Relaxed structures from a DFT study of interstitial Fe in Si2CN4 (Aea2)

They can include metastable forms and reference structures, such as a clean host or a free molecule. Learned potentials proposed many of the starting structures, and made any amorphous part.

A periodic cell (C12FeN48Si24, charge -1, atomic moments summing to 2.9 μB), relaxed in r2SCAN with forces of up to 0.27 eV/Å left:
85
Lattice="10.9346 0 0 5.4673 -6.963 -7.2743 5.4673 6.963 -7.2743" pbc="T T T"
C 11.316 0.06 -14.363
C 16.45 -0.04 -14.3
C 13.497 0.084 -12.522
N 13.711 -1.188 -12.414
C 19.175 0.072 -11.856
N 19.293 -1.132 -11.823
N 13.517 1.118 -11.783
N 19.052 1.273 -11.819
Si 7.658 -4.251 -9.702
Si 13.155 -4.116 -9.704
Si 10.39 -2.84 -9.677
Si 15.88 -2.812 -9.71
Si 11.477 2.801 -9.693
Si 16.925 2.827 -9.703
Si 14.206 4.153 -9.716
Si 8.715 4.223 -9.62
C 16.376 0.014 -9.486
N 16.506 1.212 -9.458
N 10.734 -1.204 -9.391
N 16.249 -1.183 -9.448
C 10.926 -0.012 -9.413
N 11.105 1.181 -9.361
N 17.076 -3.793 -8.96
N 8.885 -3.259 -8.953
N 7.524 3.119 -8.965
N 10.265 3.789 -8.962
N 11.637 -3.791 -8.94
N 14.36 -3.143 -8.942
N 12.991 3.2 -8.944
N 15.721 3.81 -8.949
Si 5.935 -4.209 -7.281
Si 11.495 -4.167 -7.263
Si 8.701 -2.928 -7.28
Si 14.217 -2.777 -7.262
Si 7.653 2.717 -7.294
Si 13.182 2.87 -7.265
Si 10.416 4.1 -7.286
Si 15.925 4.199 -7.274
N 16.228 -5.768 -7.092
C 8.137 -0.11 -7.055
N 11.248 -5.826 -7.016
N 8.321 -1.298 -7.015
N 13.857 -1.139 -7.025
C 13.73 0.059 -7.029
N 7.943 1.08 -7.037
N 13.608 1.259 -6.974
N 10.728 5.743 -6.978
N 5.613 5.752 -7.043
Fe 7.637 6.151 -7.049
N 8.928 3.616 -6.55
N 7.483 -3.888 -6.542
N 12.985 -3.724 -6.503
N 10.228 -3.257 -6.523
N 15.723 -3.135 -6.508
N 6.148 3.124 -6.528
N 11.656 3.184 -6.522
N 14.378 3.887 -6.528
Si 7.656 -4.242 -4.853
Si 10.373 -2.828 -4.861
Si 8.717 4.169 -4.918
Si 13.162 -4.068 -4.82
Si 4.952 -2.788 -4.828
Si 5.999 2.842 -4.837
Si 11.468 2.838 -4.845
Si 14.195 4.196 -4.834
N 10.717 -1.178 -4.667
C 10.887 0.018 -4.657
N 5.409 -1.177 -4.574
C 5.527 0.022 -4.567
N 11.039 1.215 -4.608
N 5.669 1.219 -4.501
N 6.138 -3.814 -4.095
N 11.625 -3.747 -4.097
N 8.863 -3.202 -4.114
N 3.405 -3.04 -4.059
N 7.51 3.247 -4.094
N 12.981 3.2 -4.099
N 4.779 3.815 -4.094
N 10.232 3.835 -4.126
N 2.559 1.083 -2.314
N 8.378 -1.174 -2.184
C 8.234 0.023 -2.228
N 8.084 1.219 -2.23
N 2.828 -1.222 -1.669
C 2.578 0.059 -1.569

A periodic cell (C12FeN48Si24, charge +1, atomic moments summing to 3 μB), relaxed in r2SCAN with forces of up to 0.22 eV/Å left:
85
Lattice="10.9346 0 0 5.4673 -6.963 -7.2743 5.4673 6.963 -7.2743" pbc="T T T"
C 11.413 -0.094 -14.348
C 16.265 0.065 -14.326
N 13.681 -1.183 -12.144
N 19.351 -1.117 -11.855
C 13.621 0.017 -11.896
C 19.175 0.077 -11.903
N 18.999 1.269 -11.89
N 13.555 1.195 -11.671
Si 7.646 -4.146 -9.756
Si 13.151 -4.125 -9.677
Si 10.391 -2.821 -9.692
Si 15.885 -2.818 -9.689
Si 11.458 2.816 -9.672
Si 16.917 2.799 -9.729
Si 8.696 4.128 -9.683
Si 14.212 4.176 -9.687
C 16.419 -0.02 -9.495
N 16.487 1.183 -9.529
N 10.696 -1.181 -9.41
N 16.351 -1.222 -9.412
C 10.889 0.01 -9.408
N 11.076 1.202 -9.343
N 17.076 -3.851 -8.96
N 14.352 -3.111 -8.951
N 7.513 3.088 -8.96
N 10.234 3.828 -8.957
N 11.628 -3.767 -8.943
N 8.885 -3.267 -8.95
N 12.975 3.218 -8.948
N 15.726 3.774 -8.949
Si 5.978 -4.255 -7.275
Si 11.497 -4.104 -7.268
Si 8.698 -2.914 -7.274
Si 14.236 -2.746 -7.269
Si 7.65 2.676 -7.286
Si 13.139 2.903 -7.268
Si 15.943 4.089 -7.271
Si 10.338 4.206 -7.29
N 5.533 -5.882 -7.086
N 11.245 -5.789 -7.009
N 8.259 -1.305 -7.011
N 13.969 -1.091 -7.002
C 8.203 -0.104 -7.038
C 13.704 0.089 -7.002
N 8.158 1.104 -7.001
N 5.778 5.612 -7.007
Fe 7.784 5.892 -7.04
N 10.259 5.92 -7.044
N 13.443 1.27 -6.944
N 7.519 -3.927 -6.512
N 12.982 -3.676 -6.524
N 10.222 -3.221 -6.522
N 15.725 -3.231 -6.525
N 6.126 2.988 -6.52
N 11.622 3.36 -6.534
N 8.813 3.76 -6.548
N 14.385 3.876 -6.544
Si 13.138 -4.073 -4.859
Si 4.953 -2.829 -4.857
Si 10.388 -2.773 -4.861
Si 11.456 2.898 -4.879
Si 14.22 4.219 -4.861
Si 7.664 -4.149 -4.806
Si 5.977 2.762 -4.812
Si 8.696 4.12 -4.847
N 10.743 -1.128 -4.672
C 10.904 0.068 -4.71
N 11.065 1.265 -4.703
N 5.413 -1.221 -4.642
C 5.508 -0.025 -4.553
N 5.61 1.17 -4.394
N 6.132 -3.827 -4.083
N 11.622 -3.723 -4.107
N 3.412 -3.094 -4.093
N 8.875 -3.137 -4.099
N 7.501 3.174 -4.085
N 12.966 3.264 -4.13
N 4.782 3.799 -4.103
N 10.221 3.839 -4.109
N 2.558 1.141 -2.419
C 2.656 -0.033 -2.22
N 8.414 -1.158 -2.116
C 8.256 0.037 -2.146
N 8.1 1.233 -2.112
N 2.739 -1.231 -1.921

A periodic cell (C12FeN48Si24, charge +3, atomic moments summing to 4.6 μB), relaxed in r2SCAN with forces of up to 0.11 eV/Å left:
85
Lattice="10.9346 0 0 5.4673 -6.963 -7.2743 5.4673 6.963 -7.2743" pbc="T T T"
C 10.986 -0.008 -14.397
C 16.272 0.035 -14.314
N 13.597 -1.23 -12.368
C 13.553 -0.035 -12.007
N 19.337 -1.105 -11.863
C 19.187 0.092 -11.873
N 13.475 1.124 -11.764
N 19.048 1.289 -11.831
Si 7.661 -4.115 -9.746
Si 13.163 -4.137 -9.658
Si 10.41 -2.81 -9.674
Si 15.883 -2.795 -9.689
Si 11.478 2.802 -9.682
Si 16.93 2.813 -9.727
Si 8.747 4.137 -9.688
Si 14.204 4.166 -9.708
C 16.465 -0.001 -9.462
N 16.319 -1.196 -9.428
C 10.891 0.009 -9.381
N 11.083 1.201 -9.352
N 16.615 1.194 -9.433
N 10.692 -1.181 -9.347
N 17.089 -3.818 -8.959
N 12.992 3.201 -8.951
N 10.271 3.831 -8.964
N 15.724 3.774 -8.96
N 11.635 -3.782 -8.941
N 8.902 -3.269 -8.939
N 14.364 -3.114 -8.947
N 7.524 3.162 -8.93
Si 5.967 -4.117 -7.276
Si 11.51 -4.127 -7.267
Si 8.727 -2.938 -7.265
Si 14.214 -2.733 -7.269
Si 7.665 2.624 -7.302
Si 13.167 2.881 -7.272
Si 15.895 4.115 -7.304
Si 10.426 4.185 -7.303
N 5.487 -5.788 -7.072
Fe 7.744 5.402 -7.106
N 5.715 5.719 -7.121
N 11.219 -5.808 -7.002
N 8.25 -1.341 -6.972
N 13.905 -1.103 -6.991
C 8.157 -0.148 -7.014
C 13.706 0.086 -6.99
N 8.052 1.059 -6.989
N 10.309 5.871 -7.023
N 13.513 1.277 -6.922
N 8.859 3.721 -6.569
N 7.514 -3.95 -6.525
N 13 -3.713 -6.521
N 10.241 -3.239 -6.516
N 15.729 -3.142 -6.51
N 6.213 3.192 -6.517
N 11.653 3.315 -6.526
N 14.393 3.89 -6.535
Si 10.4 -2.784 -4.862
Si 11.48 2.873 -4.868
Si 7.656 -4.149 -4.817
Si 13.153 -4.071 -4.849
Si 4.963 -2.778 -4.83
Si 5.993 2.834 -4.811
Si 8.728 4.082 -4.834
Si 14.225 4.235 -4.844
N 10.72 -1.135 -4.666
C 10.899 0.059 -4.686
N 11.071 1.257 -4.652
C 5.504 0.02 -4.604
N 5.593 1.224 -4.6
N 5.408 -1.179 -4.54
N 6.137 -3.821 -4.094
N 11.637 -3.725 -4.099
N 8.887 -3.19 -4.107
N 3.413 -3.055 -4.088
N 7.523 3.177 -4.071
N 12.991 3.247 -4.122
N 4.803 3.847 -4.096
N 10.247 3.857 -4.114
N 2.531 1.134 -2.353
C 8.261 0.025 -2.165
N 8.434 -1.168 -2.138
C 2.664 -0.023 -2.145
N 8.109 1.22 -2.115
N 2.744 -1.228 -1.81

A periodic cell (C12FeN48Si24, charge +1, atomic moments summing to 3 μB), relaxed in r2SCAN with forces of up to 0.27 eV/Å left:
85
Lattice="10.9346 0 0 5.4673 -6.963 -7.2743 5.4673 6.963 -7.2743" pbc="T T T"
C 10.974 -0.037 -14.397
C 16.36 0.045 -14.258
N 19.312 -1.108 -12.127
N 13.782 -1.203 -11.852
C 13.624 -0.008 -11.863
C 19.214 0.063 -11.915
N 13.459 1.187 -11.812
N 19.128 1.26 -11.602
Si 13.104 -4.176 -9.704
Si 7.712 -4.025 -9.705
Si 15.849 -2.832 -9.702
Si 10.434 -2.68 -9.706
Si 16.995 2.796 -9.726
Si 11.409 2.913 -9.706
Si 14.21 4.108 -9.703
Si 8.756 4.313 -9.723
N 10.885 -1.055 -9.519
C 16.509 -0.029 -9.486
C 10.485 0.124 -9.505
Fe 8.671 1.119 -9.479
N 16.992 1.096 -9.475
N 16.112 -1.159 -9.444
N 10.671 1.379 -9.43
N 11.616 -3.706 -8.953
N 17.119 -3.726 -8.955
N 14.36 -3.252 -8.956
N 12.963 3.138 -8.979
N 7.594 3.225 -8.991
N 15.727 3.662 -8.969
N 10.279 4.001 -8.955
N 8.891 -3.007 -8.945
Si 6.021 -4.162 -7.292
Si 11.465 -4.113 -7.287
Si 14.206 -2.856 -7.289
N 8.171 1.192 -7.348
Si 13.129 2.782 -7.299
Si 7.706 2.859 -7.291
Si 15.894 4.099 -7.31
Si 8.749 -2.793 -7.239
Si 10.424 4.219 -7.247
N 5.659 -5.803 -7.091
N 11.019 -5.724 -7.068
C 8.251 -0.001 -7.062
C 13.636 -0.044 -7.066
N 5.353 5.728 -7.107
N 13.806 -1.237 -7.028
N 13.463 1.15 -7.044
N 8.337 -1.172 -6.815
N 10.756 5.817 -6.828
N 14.382 3.733 -6.564
N 7.537 -3.801 -6.535
N 13.005 -3.844 -6.521
N 15.724 -3.205 -6.541
N 10.279 -3.119 -6.519
N 6.188 3.147 -6.54
N 11.632 3.197 -6.539
N 8.905 3.788 -6.518
Si 4.962 -2.768 -4.886
Si 11.49 2.852 -4.854
Si 14.228 4.177 -4.916
Si 7.668 -4.149 -4.847
Si 13.175 -4.099 -4.836
Si 10.415 -2.784 -4.837
Si 5.987 2.85 -4.843
Si 8.729 4.15 -4.84
N 5.387 -1.151 -4.682
C 10.988 0.023 -4.576
C 5.458 0.051 -4.649
N 11.19 1.214 -4.566
N 5.527 1.253 -4.565
N 10.79 -1.167 -4.526
N 11.639 -3.785 -4.117
N 6.155 -3.742 -4.11
N 8.9 -3.187 -4.107
N 3.431 -3.061 -4.123
N 7.521 3.148 -4.112
N 12.994 3.299 -4.106
N 10.25 3.79 -4.103
N 4.795 3.884 -4.118
N 2.77 -1.081 -2.16
C 8.174 -0.043 -2.167
C 2.74 0.128 -2.2
N 7.902 1.134 -2.165
N 2.697 1.33 -2.177
N 8.44 -1.222 -2.109

A periodic cell (C12FeN48Si24, charge +1, atomic moments summing to 3 μB), relaxed in r2SCAN with forces of up to 0.13 eV/Å left:
85
Lattice="10.9346 0 0 5.4673 -6.963 -7.2743 5.4673 6.963 -7.2743" pbc="T T T"
C 10.98 0.018 -14.282
C 16.341 0.045 -14.228
N 13.691 -1.141 -11.905
C 13.77 0.056 -11.921
N 13.939 1.28 -11.888
N 19.459 -1.124 -11.838
C 19.064 0.007 -11.847
N 18.596 1.14 -11.803
Fe 16.219 1.125 -11.668
N 15.693 -3.03 -11.375
C 16.287 0.053 -9.838
Si 7.645 -4.112 -9.7
Si 13.155 -4.144 -9.666
Si 10.42 -2.889 -9.678
Si 15.85 -2.716 -9.675
N 16.438 1.297 -9.679
Si 11.485 2.748 -9.686
Si 16.91 2.933 -9.687
Si 8.752 4.148 -9.709
Si 14.166 4.19 -9.665
N 10.888 -1.282 -9.421
N 16.195 -1.089 -9.36
C 10.997 -0.08 -9.441
N 11.115 1.121 -9.406
N 10.254 3.74 -8.961
N 11.601 -3.911 -8.91
N 17.073 -3.719 -8.95
N 8.889 -3.182 -8.939
N 14.329 -3.111 -8.932
N 12.994 3.145 -8.936
N 7.496 3.227 -8.948
N 15.699 3.867 -8.927
Si 6.012 -4.116 -7.277
Si 8.728 -2.776 -7.278
Si 7.668 2.853 -7.274
Si 10.389 4.16 -7.306
Si 11.447 -4.142 -7.213
Si 14.198 -2.787 -7.246
Si 13.137 2.836 -7.245
Si 15.878 4.184 -7.241
N 10.726 5.847 -7.189
C 8.216 0.042 -7.066
N 5.687 -5.753 -7.012
N 8.35 -1.154 -7.026
N 8.091 1.241 -7.049
N 13.807 -1.18 -6.893
C 13.638 0.015 -6.948
N 13.456 1.208 -6.931
N 5.351 5.788 -6.933
N 10.993 -5.734 -6.604
N 7.531 -3.76 -6.512
N 12.989 -3.807 -6.517
N 15.717 -3.179 -6.516
N 10.253 -3.102 -6.519
N 6.15 3.172 -6.516
N 11.626 3.276 -6.514
N 8.877 3.846 -6.526
N 14.359 3.812 -6.506
Si 10.381 -2.675 -4.852
Si 7.733 -4.114 -4.843
Si 13.125 -4.131 -4.842
Si 4.977 -2.874 -4.838
Si 6.014 2.766 -4.843
Si 11.436 2.94 -4.837
Si 8.69 4.178 -4.843
Si 14.233 4.16 -4.828
N 10.787 -1.071 -4.573
C 5.532 -0.072 -4.584
C 10.903 0.13 -4.597
N 5.703 1.122 -4.604
N 11.02 1.327 -4.559
N 5.371 -1.267 -4.5
N 6.184 -3.897 -4.104
N 11.6 -3.683 -4.113
N 3.456 -3.257 -4.091
N 8.874 -3.058 -4.086
N 7.511 3.187 -4.073
N 12.952 3.279 -4.087
N 4.785 3.711 -4.08
C 2.734 0.017 -2.252
N 2.955 -1.171 -2.239
N 2.515 1.204 -2.217
C 8.212 0.019 -2.132
N 8.173 1.223 -2.146
N 8.25 -1.185 -2.045

A periodic cell (C12FeN48Si24, atomic moments summing to 2.1 μB), relaxed in r2SCAN with forces of up to 0.29 eV/Å left:
85
Lattice="10.9346 0 0 5.4673 -6.963 -7.2743 5.4673 6.963 -7.2743" pbc="T T T"
C 10.974 0.023 -14.321
N 19.374 -1.135 -11.864
C 13.672 0.043 -11.886
C 19.118 0.041 -11.914
N 13.589 1.246 -11.87
N 18.862 1.217 -11.897
N 13.746 -1.16 -11.839
Si 7.632 -4.137 -9.755
Si 13.167 -4.091 -9.712
Si 10.415 -2.774 -9.728
Si 15.881 -2.745 -9.714
Si 11.478 2.862 -9.701
Si 16.939 2.878 -9.718
Si 8.725 4.17 -9.72
Si 14.212 4.205 -9.699
C 10.872 0.047 -9.464
C 16.382 0.066 -9.489
N 16.492 1.265 -9.493
N 10.598 -1.13 -9.427
N 16.265 -1.133 -9.422
N 11.126 1.223 -9.441
N 11.662 -3.68 -8.965
N 17.1 -3.724 -8.966
N 14.375 -3.118 -8.961
N 7.534 3.155 -8.966
N 13.001 3.216 -8.964
N 10.259 3.844 -8.975
N 15.735 3.854 -8.959
N 8.95 -3.322 -8.933
Fe 9.504 -5.672 -8.455
Si 6.017 -4.11 -7.29
Si 11.469 -4.041 -7.28
Si 8.736 -2.783 -7.292
Si 14.221 -2.769 -7.282
Si 7.698 2.844 -7.285
Si 13.135 2.871 -7.283
Si 15.897 4.176 -7.279
Si 10.414 4.266 -7.302
N 8.25 -1.174 -7.222
N 5.667 -5.744 -7.056
N 10.906 -5.642 -7.127
C 8.185 0.027 -7.118
N 13.856 -1.145 -7.007
C 13.665 0.047 -7.032
N 8.105 1.222 -6.973
N 13.469 1.236 -6.997
N 5.351 5.793 -6.974
N 10.857 5.865 -6.987
N 11.623 3.26 -6.555
N 7.536 -3.756 -6.528
N 12.99 -3.74 -6.544
N 15.734 -3.152 -6.54
N 10.269 -3.031 -6.533
N 6.168 3.176 -6.538
N 14.375 3.821 -6.541
N 8.892 3.856 -6.548
Si 13.13 -4.1 -4.865
Si 4.952 -2.808 -4.859
Si 6.018 2.829 -4.858
Si 11.462 2.917 -4.887
Si 8.73 4.202 -4.87
Si 14.224 4.201 -4.874
Si 7.697 -4.103 -4.847
Si 10.407 -2.71 -4.844
N 5.336 -1.177 -4.612
N 10.719 -1.081 -4.564
C 5.48 0.018 -4.603
C 10.913 0.107 -4.608
N 11.088 1.299 -4.593
N 5.619 1.217 -4.527
N 6.175 -3.768 -4.109
N 11.629 -3.688 -4.115
N 3.452 -3.198 -4.118
N 8.893 -3.105 -4.107
N 7.539 3.192 -4.121
N 12.98 3.267 -4.126
N 4.801 3.818 -4.12
N 10.253 3.879 -4.118
N 2.692 -1.227 -2.324
N 2.483 1.175 -2.286
C 8.196 0.055 -2.163
N 8.354 -1.139 -2.147
C 2.919 -0.028 -2.091
N 8.031 1.249 -2.117
C 5.141 0.077 -0.079

A periodic cell (C12FeN48Si24, atomic moments summing to 2.1 μB), relaxed in r2SCAN with forces of up to 0.33 eV/Å left:
85
Lattice="10.9346 0 0 5.4673 -6.963 -7.2743 5.4673 6.963 -7.2743" pbc="T T T"
C 10.939 -0.089 -14.286
C 16.401 -0.038 -14.302
N 19.295 -1.212 -11.968
N 19.213 1.201 -12.019
C 13.673 -0.039 -11.859
N 13.844 -1.233 -11.811
C 18.911 0.011 -11.809
N 13.508 1.153 -11.844
Fe 17.714 -1.262 -10.916
Si 7.66 -4.191 -9.698
Si 13.11 -4.194 -9.699
Si 15.854 -2.915 -9.681
Si 10.378 -2.849 -9.699
C 16.664 -0.062 -9.739
Si 16.924 2.698 -9.702
Si 11.447 2.79 -9.695
Si 8.708 4.105 -9.694
Si 14.208 4.096 -9.694
N 16.375 -1.304 -9.514
N 10.725 -1.217 -9.458
C 10.898 -0.023 -9.465
N 11.065 1.169 -9.407
N 16.478 1.108 -9.331
N 11.601 -3.81 -8.954
N 7.514 3.098 -8.956
N 12.971 3.135 -8.957
N 15.724 3.721 -8.966
N 17.064 -3.91 -8.943
N 8.864 -3.214 -8.941
N 14.338 -3.235 -8.949
N 10.24 3.779 -8.95
Si 5.99 -4.237 -7.257
Si 11.45 -4.173 -7.277
Si 8.711 -2.859 -7.26
Si 14.199 -2.874 -7.271
Si 7.675 2.767 -7.276
Si 13.116 2.751 -7.288
Si 10.394 4.118 -7.269
Si 15.869 4.061 -7.293
N 11.063 -5.805 -7.052
N 5.678 -5.865 -6.976
N 8.319 -1.239 -7.003
N 13.893 -1.236 -7.031
C 13.67 -0.054 -7.048
C 8.205 -0.039 -7.016
N 13.44 1.128 -6.996
N 8.099 1.161 -6.965
N 5.278 5.685 -6.99
N 10.809 5.725 -6.937
N 7.502 -3.841 -6.519
N 12.952 -3.794 -6.53
N 15.707 -3.261 -6.521
N 10.23 -3.215 -6.523
N 6.153 3.106 -6.53
N 11.604 3.123 -6.527
N 14.354 3.689 -6.539
N 8.872 3.77 -6.526
Si 13.149 -4.199 -4.857
Si 5.985 2.764 -4.854
Si 11.446 2.755 -4.858
Si 14.22 4.114 -4.89
Si 7.662 -4.186 -4.839
Si 4.92 -2.865 -4.85
Si 10.412 -2.886 -4.841
Si 8.71 4.106 -4.848
N 10.828 -1.262 -4.582
N 5.322 -1.24 -4.629
C 10.987 -0.069 -4.6
C 5.458 -0.044 -4.623
N 11.157 1.127 -4.556
N 5.593 1.153 -4.555
N 11.612 -3.889 -4.11
N 6.143 -3.825 -4.097
N 3.397 -3.177 -4.1
N 8.881 -3.21 -4.102
N 7.495 3.134 -4.1
N 12.933 3.247 -4.082
N 4.768 3.743 -4.103
N 10.225 3.715 -4.103
N 2.642 1.158 -2.285
C 2.737 -0.043 -2.223
C 8.192 -0.049 -2.179
N 7.997 1.142 -2.17
N 2.839 -1.239 -2.111
N 8.388 -1.237 -2.132

A periodic cell (C12FeN48Si24, atomic moments summing to 3.6 μB), relaxed in r2SCAN with forces of up to 0.28 eV/Å left:
85
Lattice="10.9346 0 0 5.4673 -6.963 -7.2743 5.4673 6.963 -7.2743" pbc="T T T"
C 16.444 -0.061 -14.263
C 10.92 -0.049 -14.286
N 19.25 1.081 -11.975
N 18.898 -1.334 -11.875
C 18.702 -0.055 -11.897
C 13.695 -0.035 -11.857
N 14.014 -1.205 -11.808
N 13.419 1.135 -11.849
Fe 16.903 -0.901 -11.665
N 17.119 2.99 -11.375
C 16.556 -0.012 -9.872
Si 7.701 -4.219 -9.677
Si 13.146 -4.166 -9.707
Si 15.917 -2.881 -9.698
Si 10.393 -2.793 -9.703
N 16.385 -1.273 -9.651
Si 16.952 2.674 -9.67
Si 11.465 2.844 -9.678
Si 8.726 4.097 -9.681
Si 14.245 4.098 -9.693
C 10.884 0.036 -9.451
N 10.74 -1.163 -9.422
N 11.023 1.234 -9.413
N 16.547 1.089 -9.249
N 11.638 -3.757 -8.97
N 14.39 -3.226 -8.96
N 17.111 -3.864 -8.937
N 8.893 -3.199 -8.941
N 7.55 3.079 -8.933
N 12.997 3.155 -8.944
N 15.755 3.731 -8.95
N 10.28 3.863 -8.912
Si 6.006 -4.2 -7.256
Si 11.496 -4.186 -7.316
Si 8.755 -2.871 -7.253
Si 14.21 -2.89 -7.276
Si 13.151 2.744 -7.279
Si 7.679 2.75 -7.252
Si 15.873 4.092 -7.271
N 11.108 -5.864 -7.248
Si 10.423 4.112 -7.215
C 13.659 -0.078 -7.055
N 5.652 -5.824 -6.992
N 13.81 -1.273 -7.023
N 8.437 -1.238 -6.962
C 8.256 -0.045 -6.967
N 13.487 1.114 -7.023
N 5.258 5.725 -6.975
N 8.093 1.149 -6.897
N 10.854 5.72 -6.642
N 12.997 -3.878 -6.528
N 7.522 -3.825 -6.512
N 10.265 -3.3 -6.513
N 15.724 -3.22 -6.511
N 6.166 3.143 -6.512
N 11.627 3.082 -6.522
N 14.357 3.713 -6.52
N 8.886 3.764 -6.52
Si 11.486 2.665 -4.851
Si 13.2 -4.294 -4.841
Si 7.666 -4.172 -4.834
Si 10.462 -2.961 -4.832
Si 4.927 -2.829 -4.837
Si 5.98 2.82 -4.836
Si 8.756 4.098 -4.843
Si 14.147 4.097 -4.848
N 10.907 -1.345 -4.594
N 5.241 -1.18 -4.613
C 10.978 -0.143 -4.617
C 5.416 0.013 -4.598
N 11.045 1.063 -4.579
N 5.581 1.208 -4.519
N 6.175 -3.752 -4.076
N 8.928 -3.264 -4.089
N 3.427 -3.234 -4.082
N 13.008 3.008 -4.098
N 7.511 3.18 -4.101
N 10.285 3.689 -4.121
N 4.768 3.835 -4.112
N 8.41 -1.224 -2.2
C 8.216 -0.033 -2.224
N 8.012 1.157 -2.196
N 2.802 -1.26 -2.143
C 2.723 -0.058 -2.135
N 2.641 1.143 -2.053

A periodic cell (C12FeN48Si24, charge +1, atomic moments summing to 3 μB), relaxed in r2SCAN with forces of up to 0.32 eV/Å left:
85
Lattice="10.9346 0 0 5.4673 -6.963 -7.2743 5.4673 6.963 -7.2743" pbc="T T T"
C 16.471 -0.083 -14.298
C 10.896 -0.016 -14.277
N 14.119 -1.166 -11.865
Fe 16.934 -1.166 -11.887
C 18.721 -0.14 -11.911
C 13.735 -0.012 -11.889
N 19.11 1.043 -11.924
N 13.422 1.146 -11.856
N 18.924 -1.393 -11.832
N 17.095 2.991 -11.353
N 16.353 -1.196 -9.792
Si 7.69 -4.229 -9.657
Si 13.162 -4.141 -9.709
Si 15.902 -2.87 -9.705
Si 10.405 -2.81 -9.706
Si 11.475 2.828 -9.69
Si 8.737 4.097 -9.694
Si 14.224 4.133 -9.697
Si 16.953 2.783 -9.647
N 10.75 -1.179 -9.456
C 10.905 0.018 -9.469
C 16.444 -0.007 -9.484
N 11.056 1.214 -9.419
N 16.541 1.159 -9.225
N 11.65 -3.766 -8.967
N 14.388 -3.171 -8.954
N 17.112 -3.785 -8.929
N 8.904 -3.218 -8.948
N 7.549 3.103 -8.927
N 13 3.165 -8.947
N 10.277 3.831 -8.925
N 15.744 3.789 -8.938
Si 5.999 -4.169 -7.255
Si 11.497 -4.198 -7.317
Si 8.761 -2.877 -7.262
Si 14.194 -2.879 -7.255
Si 13.166 2.74 -7.289
N 11.116 -5.879 -7.244
Si 7.68 2.756 -7.247
Si 10.442 4.077 -7.236
Si 15.873 4.13 -7.248
N 13.575 1.123 -7.065
N 5.599 -5.787 -7.03
N 13.753 -1.279 -6.974
N 8.47 -1.237 -6.978
C 8.253 -0.05 -6.989
C 13.664 -0.078 -7.047
N 8.037 1.136 -6.941
N 5.251 5.755 -6.917
N 10.903 5.686 -6.7
N 12.998 -3.902 -6.52
N 7.517 -3.81 -6.511
N 10.264 -3.318 -6.509
N 15.722 -3.185 -6.514
N 11.636 3.044 -6.527
N 6.169 3.162 -6.512
N 8.908 3.746 -6.526
N 14.361 3.713 -6.516
Si 11.488 2.634 -4.854
Si 8.776 4.122 -4.861
Si 13.171 -4.302 -4.835
Si 7.657 -4.158 -4.835
Si 10.447 -2.953 -4.834
Si 4.914 -2.825 -4.832
Si 6.01 2.813 -4.836
Si 14.161 4.026 -4.84
N 10.909 -1.345 -4.587
N 5.199 -1.179 -4.57
C 10.942 -0.143 -4.608
C 5.438 0.004 -4.579
N 10.964 1.067 -4.567
N 5.669 1.189 -4.527
N 6.164 -3.755 -4.085
N 3.421 -3.278 -4.084
N 8.918 -3.249 -4.089
N 13.013 2.954 -4.09
N 7.533 3.223 -4.1
N 10.322 3.726 -4.128
N 4.774 3.792 -4.109
N 2.828 -1.253 -2.198
N 8.374 -1.197 -2.209
C 8.236 0.002 -2.227
N 8.093 1.201 -2.189
C 2.691 -0.06 -2.122
N 2.542 1.13 -1.973

A periodic cell (C12FeN48Si24, atomic moments summing to 2.2 μB), relaxed in r2SCAN with forces of up to 0.26 eV/Å left:
85
Lattice="10.9346 0 0 5.4673 -6.963 -7.2743 5.4673 6.963 -7.2743" pbc="T T T"
C 11.416 -0.033 -14.367
C 16.395 0.02 -14.332
N 13.727 -1.123 -12.354
C 13.629 0.057 -12.03
C 19.146 0.04 -11.887
N 19 1.238 -11.862
N 19.282 -1.16 -11.844
N 13.53 1.212 -11.714
Si 7.647 -4.234 -9.703
Si 13.151 -4.098 -9.708
Si 10.376 -2.839 -9.696
Si 15.883 -2.807 -9.698
Si 11.477 2.804 -9.691
Si 16.913 2.82 -9.717
Si 8.714 4.137 -9.668
Si 14.214 4.188 -9.681
C 16.375 0.012 -9.487
N 16.446 1.215 -9.48
N 10.699 -1.199 -9.42
N 16.293 -1.189 -9.439
C 10.921 -0.014 -9.445
N 11.142 1.172 -9.41
N 11.631 -3.77 -8.955
N 17.069 -3.81 -8.956
N 8.878 -3.261 -8.954
N 14.353 -3.117 -8.954
N 7.518 3.076 -8.974
N 10.247 3.765 -8.96
N 12.989 3.208 -8.949
N 15.735 3.819 -8.944
Si 5.964 -4.237 -7.279
Si 11.484 -4.12 -7.277
Si 8.704 -2.9 -7.286
Si 14.228 -2.78 -7.268
Si 7.654 2.713 -7.293
Si 13.152 2.864 -7.269
Si 15.92 4.15 -7.255
Si 10.395 4.151 -7.301
Fe 7.624 5.853 -7.265
N 5.461 -5.835 -7.07
N 11.185 -5.769 -7.008
N 8.276 -1.278 -7.035
N 13.917 -1.137 -7.005
C 8.2 -0.078 -7.04
C 13.703 0.049 -7.016
N 8.133 1.129 -6.98
N 13.494 1.237 -6.968
N 5.661 5.679 -6.958
N 10.65 5.806 -7.044
N 8.846 3.777 -6.582
N 7.507 -3.883 -6.522
N 12.982 -3.719 -6.52
N 10.231 -3.196 -6.527
N 15.727 -3.192 -6.518
N 6.131 3.044 -6.538
N 11.627 3.237 -6.527
N 14.366 3.853 -6.528
Si 10.392 -2.783 -4.862
Si 11.45 2.866 -4.853
Si 8.715 4.179 -4.9
Si 7.666 -4.125 -4.829
Si 13.141 -4.099 -4.846
Si 4.941 -2.808 -4.848
Si 5.994 2.805 -4.838
Si 14.191 4.174 -4.839
C 10.895 0.052 -4.65
N 5.361 -1.189 -4.611
N 10.764 -1.148 -4.646
C 5.522 0.003 -4.557
N 11.01 1.252 -4.607
N 5.705 1.191 -4.441
N 6.145 -3.795 -4.092
N 11.615 -3.745 -4.109
N 3.408 -3.106 -4.088
N 8.877 -3.133 -4.095
N 12.965 3.193 -4.1
N 7.5 3.271 -4.103
N 4.773 3.785 -4.105
N 10.225 3.868 -4.124
N 2.522 1.098 -2.252
C 8.241 0.048 -2.198
N 8.096 1.243 -2.225
N 8.383 -1.149 -2.122
N 2.827 -1.267 -1.84
C 2.565 -0.019 -1.703
